Calculated properties

LDA predicts that SiH4 (space group I-43m) has a volume of 11 Å³ per atom.

PBEsol gives magnesite (MgCO3) (space group R-3c) (under uniaxial strain of -3% in the [1-100] direction) a volume of 9 Å³ per atom. Experiment gives unstrained MgCO3 (R-3c) a volume of 9.32 Å³/atom (diffraction).

vdW-DF3-opt1 gives As2 Cs1 Mg4 P1 (space group P4/mmm) (at a pressure of 4.5 GPa) a volume of 23 Å³ per atom.

PBEsol predicts that AgAl3As2Te2 (space group P-4m2) has a volume of 26 Å³ per atom.

PET-MAD-S 1.6 (machine-learned potential) predicts that Br1 F2 K1 (space group R-3m) has a volume of 24 Å³ per atom.

PBEsol predicts that S1 Ti1 (space group P-6m2) has a volume of 14 Å³ per atom. When S1 Ti1 (R-3m) is measured, the volume is 14.86 Å³/atom (diffraction).

MACE-MPA-0+D3(BJ) (machine-learned potential) gives O8 Sn3 Zn2 (space group C2/m) a volume of 13 Å³ per atom.

PET-OMat-S (machine-learned potential) gives ordered Sn0.4Si0.4Ge0.2 (space group R3m) a volume of 27 Å³ per atom.

r2SCAN gives ordered K0.5Rb0.5BiS2 (space group C2) a volume of 32 Å³ per atom.

HSE06 gives Ir2 Pt1 Ti3 (space group P4/mmm) a volume of 15 Å³ per atom.

PBEsol predicts that Eu2 Fe1 H6 (space group Fm-3m) ((001) in-plane biaxial strain of -0.5%) has a volume of 10 Å³ per atom.

PBEsol gives Ag1 Ca2 Sn1 (space group Fm-3m) a volume of 26 Å³ per atom.

LDA gives Mo1 S1 Te1 (space group P-6m2) a volume of 21 Å³ per atom.

r2SCAN gives Ag1 La1 Pt2 Zn1 (space group F222) a volume of 20 Å³ per atom.

r2SCAN gives Ga3PAs2 (space group P3m1) (+0.5% uniaxial strain along [0001]) a volume of 22 Å³ per atom.

r2SCAN predicts that Li2Ta2SeS3 (space group P3m1) (-0.75% uniaxial strain along [1-100]) has a volume of 16 Å³ per atom.

r2SCAN predicts that Nb2V3Al (space group R-3m) (+1.2% biaxial strain in the (11-20) plane) has a volume of 15 Å³ per atom.

PBEsol gives Ba2 S2 Te2 Ti1 (space group I4/mmm) a volume of 28 Å³ per atom.

LDA gives As1 B2 In2 P3 (space group P3m1) a volume of 17 Å³ per atom.

AM05 gives ordered Mg0.25Cd0.75Se (space group P-43m) a volume of 28 Å³ per atom.

PBEsol predicts that Ag1 Cl4 Cu2 (space group I-4) has a volume of 23 Å³ per atom.

r2SCAN gives SrAg2GeSi (space group Fmm2) a volume of 21 Å³ per atom.

PET-OMAD-S (machine-learned potential) predicts that Ru3Si2 (space group P-3m1) has a volume of 14 Å³ per atom.

r2SCAN predicts that Al1 B1 N1 P1 (space group P3m1) (at a pressure of 15 GPa) has a volume of 11 Å³ per atom.